| Crystal | Symmetry | Case | Method | Result | observed |
|---|---|---|---|---|---|
| hexagonal HfBe2 | No. 191 | treated as non-magnetic | r²SCAN | E_form -0.20 eV/atom | - |
| orthorhombic RbV2F6 | No. 74 | - | r2SCAN+U | average volume per atom 15.7 A^3/atom | - |
| orthorhombic K2CuAlP2 | No. 72 | - | GGA-PBE | average volume per atom 22.4 A^3/atom | - |
| NbBO4 | I41/amd | - | r2SCAN+U | compression modulus 279 GPa | - |
| Sr2MnAlO5 | Pmc21 | - | r²SCAN | theoretical density 4.76 g/cm3; cohesive energy of the solid 5.67 eV/atom | - |
| orthorhombic TlZn2GaTe4 | No. 40 | - | r²SCAN | average volume per atom 31.8 A^3/atom | - |
| KUS2 | R-3m | - | r2SCANh | computed minimum vertical gap between the valence and conduction bands 0.71 eV; theoretical density 5.05 g/cm3 | - |
| orthorhombic lanthanum lutetium oxide | - | - | HSE | computed minimum vertical gap between the valence and conduction bands 6.36 eV; theoretical density 8.19 g/cm3; energy relative to the most stable decomposition products 9 meV atom⁻¹ | optical gap 5.6 eV (at an unstated temperature, on a single crystal) |
| orthorhombic CsMgAuSe2 | No. 67 | - | r²SCAN | E_form -1.15 eV/atom | - |
| Hf3Ni4Si4 | Immm | - | r²SCAN | net spin moment 0.00 μ_B/atom | - |
| trigonal Hf4N5I | No. 164 | - | GGA-PBE | E_form -1.38 eV/atom | - |
| orthorhombic La2CoO4 | - | - | r²SCAN | theoretical density 6.90 g/cm3; energy relative to the most stable decomposition products 26 meV atom⁻¹; cohesive energy of the solid 6.37 eV/atom | - |